[LDA] Cl6 Cs1 Li1 Te1 (P312), at a pressure of 4 GPa: volume = 24.9 Å³ per atom
[PBEsol] Ge5 Sr1 Te6 (C2/m): volume = 27.6 Å³ per atom
[LDA] Hf1 Pt7 (Fm3̄m): volume = 15.2 Å³ per atom
[rVV10] In2SnSi3O11 (P1): volume = 14.5 Å³ per atom
[PET-OMAD-S (machine-learned potential)] calcium diazenide (I4/mmm): volume = 12.4 Å³ per atom
[PET-OMat-S (machine-learned potential)] Ag2 Mg1 Si2 Y1 (P3̄m1): volume = 19.0 Å³ per atom
[OFR2] P1 Pt3 Sr1 (P4mm): volume = 18.1 Å³ per atom
[r2SCAN-L] trichromium silicide (Fm3̄m), uniaxial strain ∥ [001]: -0.8% (remark: doubtful): volume = 11.7 Å³ per atom [measured: unstrained Cr3Si (Pm-3n): volume = 11.81 Å³/atom (diffraction)]